DFT results

L12 YPd3 (space group Pm-3m); PBEsol; crystallographic density D_x: 10.14 g cm⁻³; average distance from each atom to its closest neighbor: 2.870 Å; length of lattice vector a: 4.058 Å; mean distance between the palladium site and the 12 closest atoms: 2.870 Å [lab value: a = 4.069 Å]
SrTiO3 (space group Imma); r2SCAN; crystallographic density D_x: 5.114 g cm⁻³; average distance from each atom to its closest neighbor: 2.092 Å; length of lattice vector a: 5.522 Å; unit-cell parameter b: 7.804 Å; cell length c: 5.530 Å; mean distance between the strontium site and the 8 closest atoms: 2.722 Å [lab value: SrTiO3 (tausonite, cubic perovskite, Pm-3m): density = 5.12 g/cm³]
DyZr2N3 (space group P-3m1); PBEsol; crystallographic density D_x: 8.640 g cm⁻³; average distance from each atom to its closest neighbor: 2.288 Å; length of lattice vector a: 3.259 Å; cell length c: 8.087 Å; mean distance between the dysprosium site and the 6 closest atoms: 2.391 Å
AuCu3Li4 (space group P4/mmm); r2SCAN; crystallographic density D_x: 6.545 g cm⁻³; average distance from each atom to its closest neighbor: 2.608 Å; length of lattice vector a: 3.688 Å; mean distance between the lithium site and the 12 closest atoms: 2.652 Å